First-principles data

According to GW (G0W0 from PBE), LiH [Fm-3m] (-1% biaxial strain in the (001) plane) has a calculated smallest direct gap of 4.773 eV.
At the GFN1-xTB (tight binding) level, Ti3CN2 [Immm] (-1.2% biaxial strain in the (010) plane) shows an energy relative to the unstrained cell of 3.511 meV/atom and a mean in-plane stress, positive in tension of -5.326 GPa.
According to LDA, anti-CdCl2-type dicesium oxide (-1.2% biaxial strain in the (0001) plane) has a volume of 30 Å³ per atom. In experiments on unstrained Cs2O (R-3m), the volume is 33.10 Å³/atom (diffraction).
At the PBEsol level, a two-dimensional (2D) nanosheet of AlTaSe$_{2}$Te$_{2}$ (+3% uniaxial strain along a shortest lattice vector) shows a calculated band gap of 0.0 eV.
At the PBEsol level, Sr2ZrRuO6 [I4/m] shows a density of states within about 0.2 eV of the Fermi level of 0.258 states/eV per atom, a spin polarisation near the Fermi level of -94.19 % and a largest spin moment on one atom of 1.063 μB.
According to PBEsol, Fe$_{2}$RhCo [Cmmm] (+1% biaxial strain in the (100) plane) has a density of states within about 0.2 eV of the Fermi level of 0.921 states/eV per atom, a spin polarisation near the Fermi level of -62.16 %, a largest spin moment on one atom of 2.905 μB, an energy relative to the unstrained cell of 1.669 meV/atom and a mean in-plane stress, positive in tension of 2.495 GPa.
At the BLYP level, hcp copper [P6$_{3}$/mmc] shows a density of states within about 0.2 eV of the Fermi level of 0.322 states/eV per atom, a mean Fermi velocity of 10.10 10⁵ m/s, a shear modulus (Hill average) of 38.70 GPa, a Young's modulus (Hill average) of 105.1 GPa, an elastic constant C11 of 176.8 GPa and an elastic constant C12 of 112.7 GPa. Experiment gives Cu (Fm-3m) a shear modulus of 45 GPa (291 K). Experiment gives Cu (phase not stated) a Young's modulus of 117 GPa (75 K).
According to TPSS, rock-salt AgF [Fm-3m] (-1.2% uniaxial strain along [001]) (remark: doubtful) has a density of states within about 0.2 eV of the Fermi level of 0.188 states/eV per atom.